First-principles data

DFT (r2SCAN) run on HfN (P-62m), +3% biaxial strain in the (0001) plane finished: volume = 13 Å³/atom; vs experimental value: unstrained HfN (Fm-3m): volume = 11.53 Å³/atom (diffraction)
PBEsol+DMFT run on LaFeSn2 (Cmcm) finished: largest lasting moment of a d shell in the paramagnet = 1.727 μB, largest instantaneous moment of a d shell = 2.217 μB, mass enhancement of the quasiparticles = 3.192
DFT (PBEsol) run on ReMoPBi3 (Cm) finished: volume = 21 Å³/atom
DFT (PBEsol) run on Al3Y3AgCuCd (P-6) finished: density of states within about 0.2 eV of the Fermi level = 0.509 states/eV per atom
rMS-RPBEl run on Na3Mn2SbO6 (C2/m) finished: largest spin moment on one atom = 4.497 μB
SOGGA11 run on C6H8Cl6Cu2N4 (P-1), -2.4% biaxial strain parallel to (001), zero out-of-plane strain (remark: not the ground state) finished: largest spin moment on one atom = 0.536 μB
PET-MAD-S 1.6 (machine-learned potential) run on SrMg2Sb2O8 (R-3), +1.5% biaxial strain in the (0001) plane finished: volume = 14 Å³/atom
DFT (PBEsol) run on Nb3VO6 (P6322) finished: net magnetic moment = 0.2 μB/atom
DFT (PBEsol) run on CoNi2Li (P4/mmm), using the CoNi2Zn cell parameters finished: mean distance to the nearest neighbour = 2.430 Å, mean distance from the Li site to its 12 nearest neighbours = 2.548 Å
PBEsol+DMFT run on TiSn2S2Te2Se2 (C2/m) finished: calculated band gap = 0.0 eV
optB88-vdW run on ordered CuGa0.5Al0.5O2 (P-3m1), under biaxial strain of -0.8% in the (0001) plane finished: energy relative to the unstrained cell = 1.556 meV/atom, mean in-plane stress, positive in tension = -2.567 GPa
DFT (PBEsol) run on LaVS4 (I41/a) finished: formation energy = -1.2 eV/atom
DFT-LDA run on NaLiZnO2 (P3m1), ε_[0001] = -1.2%, uniaxial finished: mean electron effective mass = 0.29 m_e
PBE0 run on SiP2O6F2 (P-3), under biaxial strain of -0.75% in the (0001) plane finished: calculated smallest direct gap = 9.538 eV
optB86b-vdW run on LaRuIrAsP (C222) finished: calculated band gap = 0.0 eV
vdW-DF-cx run on LaFCl2 (R3m) finished: hole mass (harmonic mean over directions) = 1.099 m_e
DFT (r2SCAN) run on Ag7Cu (R-3m), under biaxial strain of -3% in the (0001) plane finished: density of states within about 0.2 eV of the Fermi level = 0.252 states/eV per atom, mean in-plane stress, positive in tension = -6.670 GPa
DFT (r2SCAN) run on Pt2Ir3Al5 (P4/mmm) finished: density of states within about 0.2 eV of the Fermi level = 0.206 states/eV per atom
DFT (r2SCAN) run on CmS2 (Fm-3m) finished: volume = 23 Å³/atom
SG4 run on NaVN2 (Fd-3m) finished: bulk modulus = 109 GPa
DFT-LDA run on anti-NiAs-type NbN, +2.25% [0001]/[1-100] shear strain finished: density of states within about 0.2 eV of the Fermi level = 0.212 states/eV per atom, mean Fermi velocity = 4.437 10⁵ m/s
DFT (r2SCAN) run on ZrTi2MoZn2 (Cmmm), +3% strain along [001], no Poisson relaxation finished: density of states within about 0.2 eV of the Fermi level = 0.892 states/eV per atom, energy relative to the unstrained cell = 8.372 meV/atom, uniaxial stress, positive in tension = 5.100 GPa
hybrid DFT (HSE06) run on BaAu2GeS2Se2 (P21212), using the SrAu2GeS2Se2 cell parameters finished: mean distance to the nearest neighbour = 2.405 Å, mean distance from the Ba site to its 6 nearest neighbours = 3.305 Å
DFT (PBEsol) run on W2CrMn (Fm-3m), using the V2CrMn cell parameters finished: elastic constant C44 = 174.4 GPa, largest spin moment on one atom = 0.000 μB, Poisson's ratio (Hill average) = 0.342, longitudinal speed of sound in a polycrystal = 6.627 km/s, transverse speed of sound in a polycrystal = 3.249 km/s, elastic Debye temperature = 479.1 K
HSE12s run on HfZr2Se6 (P-31c), +1% biaxial strain in the (0001) plane finished: calculated smallest direct gap = 1.724 eV
PET-OMAD-S (machine-learned potential) run on CaIn2BaCl6 (R3) finished: shear modulus (Hill average) = 5.02 GPa, Young's modulus (Hill average) = 13.84 GPa, elastic constant C11 = 30.16 GPa, elastic constant C12 = 23.34 GPa, elastic constant C13 = 14.99 GPa, elastic constant C33 = 17.85 GPa
PBEsol+U run on Pb2MnO3 (P-3m1) finished: largest spin moment on one atom = 4.200 μB
PET-OMAD-S (machine-learned potential) run on YTi2Ge4 (Immm) finished: shear modulus (Hill average) = 42.14 GPa, Young's modulus (Hill average) = 110.4 GPa, Poisson's ratio (Hill average) = 0.310, longitudinal speed of sound in a polycrystal = 4.925 km/s, transverse speed of sound in a polycrystal = 2.582 km/s, elastic Debye temperature = 329.1 K
hybrid DFT (HSE06) run on Al4Se4TeS (Pmm2), -3% biaxial strain in the (100) plane finished: calculated smallest direct gap = 3.161 eV
SevenNet-0 (machine-learned potential) run on Hf3Mn2Co2 (C2/m) finished: volume = 16 Å³/atom
SevenNet-0 (machine-learned potential) run on ordered BaI1.5Br0.5 (P-3m1) finished: formation energy = -2.0 eV/atom
DFT-LDA run on TaRhAuZn (I-4m2) finished: density of states within about 0.2 eV of the Fermi level = 0.889 states/eV per atom, mean Fermi velocity = 2.460 10⁵ m/s